With GGA-PBE, we obtain for NbSiC2 (P6_3mc) a theoretical VBM–CBM gap of 0.00 eV. With HSE06@PBE, we obtain for Ge2SiCAs4O2 (P1) (m/n superlattice, m = 1, n = 1) a theoretical VBM–CBM gap of 1.12 eV. Calculations on a sheet of PtSSe (two layers, turned 180°, Se over Se) with HSE yield a theoretical VBM–CBM gap of 1.29 eV. Calculations on WMoSeSTe2 (P3m1) (1 + 1 superlattice) with HSE06@PBE yield a theoretical VBM–CBM gap of 0.98 eV. Calculations on Cu4CoNiSn2 (Amm2) (m/n superlattice, m = 1, n = 1) with GGA-PBEsol yield a theoretical VBM–CBM gap of 0.00 eV. Calculations on a 2D sheet of BiSbSe2Te with HSEsol yield a theoretical VBM–CBM gap of 1.30 eV. With TPSS, we obtain for Fe2MnCoB4 (Pm) (m/n superlattice, m = 1, n = 1) a theoretical VBM–CBM gap of 0.00 eV. With HSE03, we obtain for BaPbTi2O6 (Pmc2_1) (m/n superlattice, m = 2, n = 2) a theoretical VBM–CBM gap of 3.07 eV. Calculations on TaNbS2Te2 (P3m1) with LDA yield a theoretical VBM–CBM gap of 0.00 eV. Calculations on Hg2Zn2Se2TeS (P3m1) (2 + 2 superlattice) with r²SCAN yield a theoretical VBM–CBM gap of 0.00 eV. With MS2, we obtain for a sheet of TiSe2 a theoretical VBM–CBM gap of 0.00 eV. Calculations on a sheet of BiSbTe3 (two layers, parallel, Te over Te) with PBE+D3 yield a theoretical VBM–CBM gap of 0.65 eV. With HSE, we obtain for Ga2SbBi (R3m) a theoretical VBM–CBM gap of 0.00 eV. With LDA (VWN), we obtain for a 2D sheet of WSSe (180°-twisted bilayer, Se-on-S stacking) a theoretical VBM–CBM gap of 1.09 eV. Calculations on chalcopyrite CdGeAs2 (I-42d) with HSEsol yield a theoretical VBM–CBM gap of 0.37 eV. In experiments on it, the band gap is 0.53 eV. Calculations on ordered Sn0.5Si0.5C (P6_3mc) with GW (G0W0@PBE) yield a theoretical VBM–CBM gap of 1.70 eV. With GGA-PBEsol, we obtain for Pt2BiSn (P-6m2) a theoretical VBM–CBM gap of 0.00 eV. Calculations on ZnCdSeTe (P3m1) (m/n superlattice, m = 2, n = 2) with GGA-PBEsol (remark: doubtful: the gap is so narrow that the bands may be crossed or inverted) yield a theoretical VBM–CBM gap of 0.07 eV. Calculations on wurtzite AlAs (P6_3mc) with r²SCAN yield a theoretical VBM–CBM gap of 2.12 eV. As measured, AlAs (zinc blende, F-43m) has a band gap of 2.1 eV (photoresponse of surface barrier contact). With rev-vdW-DF2, we obtain for Pb2Sn2TeSSe2 (P4/mmm) (3 + 3 superlattice) a theoretical VBM–CBM gap of 0.00 eV. Calculations on PbBr2 (P4_2/mnm) with GGA-PBEsol yield a theoretical VBM–CBM gap of 2.36 eV. Measurements on PbBr2 (Pnma) find a band gap of 4.1 eV (8 K, two-photon excitation spectroscopy). With HSE06@PBE, we obtain for BaPbHf2O6 (P4/mmm) a theoretical VBM–CBM gap of 4.86 eV. With revPBE, we obtain for MnFeNi2Ge2 (P-6m2) (m/n superlattice, m = 2, n = 2) a theoretical VBM–CBM gap of 0.00 eV. Calculations on TaWMo2As2P2 (Pm) (m/n superlattice, m = 1, n = 1) with GGA-PBEsol yield a theoretical VBM–CBM gap of 0.00 eV.